First-principles data

formula	space group	case	experimental value	functional	atomic volume [Å^3/atom]
MgCd3(CO3)4	R-3	-	-	r²SCAN+rVV10	10.7
Cd4Mg11PbTe16	I-42m	NM calculation	-	HSEsol	34.1
cubic perovskite SrFeO3	Pm-3m	-	-	r²SCAN+U	11.4
CoSc2	I4/mcm	-	volume 19.04 Å³/atom (diffraction)	DFT-PBEsol	17.9